Calculated properties

DFT (LDA) predicts that Al$_3$As$_2$Sb (space group No. 119) has a directionally averaged hole effective mass (harmonic mean) of 0.215 m₀, a polycrystalline shear modulus in the Voigt-Reuss-Hill approximation of 38.45 GPa, a modulus of elasticity (Hill average) of 96.90 GPa, a C11 of 126.6 GPa and a C12 of 26.54 GPa.
PET-OMAD-S (machine-learned potential) predicts that Mg$_2$Cd$_2$S$_3$Se (space group No. 65) has a compression modulus of 74 GPa.
HSE06@PBE gives a sheet of In2Ga4Se3S3 (+3% uniaxial strain along a shortest lattice vector) (remark: doubtful) an ionisation energy of 6.42 eV.
DFT-PBE gives rhombohedral BaTiO$_3$ ((0001) plane strained biaxially by +3%) a calculated band-gap energy of 2.68 eV. Experiment gives unstrained BaTiO3 (tetragonal, P4mm) a band gap of 3.3 eV.
GW (G0W0@PBE) predicts that fluorite CdF2 (space group Fm-3m) has a calculated direct gap E$_g$,dir of 6.368 eV. In the lab, it shows a smallest direct gap of 8.4 eV.
AM05 predicts that TiMoN$_2$ (space group No. 156) has a net spin moment of 0.00 Bohr magnetons per atom.
HSE06+D3(BJ)-ATM predicts that InGaSe$_3$ (space group No. 155) has a calculated band-gap energy of 0.00 eV.
DFT-r2SCAN predicts that K$_4$AgAuBi$_2$ (space group No. 12) has a V/N of 35.4 Å^3/atom.
DFT-r2SCAN gives Ti4Si3Ge (space group P2/m) a V/N of 14.9 Å^3/atom.
MACE-MPA-0 (machine-learned potential) predicts that La$_2$FeAlO$_6$ (space group No. 123) (remark: without LO-TO splitting) has a highest optical phonon frequency at Γ of 592 cm-1.
PET-OMat-S (machine-learned potential) gives SiC$_7$ (space group No. 215) ((001) plane strained biaxially by +2.4%) a total energy per atom referenced to zero strain of 18.11 meV/atom and an average in-plane stress (σ$_{xx}$ + σ$_{yy}$)/2 (tensile > 0) of 16.98 GPa.
DFT-r2SCAN predicts that V$_2$Fe$_7$Pb$_4$O$_{17}$ (space group No. 1) has a largest on-site spin moment of 4.090 μ_B.
DFT-r2SCAN gives YCrO3 (space group R-3c) a largest on-site spin moment of 2.759 μ_B. Measurements on YCrO3 (Pnma) find an ordered moment of 2.96 μB (for Cr, 4.2 K).
DFT-PBEsol gives In$_3$AlN$_4$ (space group No. 12) (+2% axial strain in the [001] direction) a V/N of 11.7 Å^3/atom.
DFT (LDA) gives Ag$_2$Ni$_3$SbO$_8$ (space group No. 166) a net spin moment of 0.21 Bohr magnetons per atom.
MEAM (force field) gives MnFeCo$_2$Ni$_4$ (space group No. 25) a softest optical mode frequency at q = 0 (negative if unstable) of 139.6 cm-1.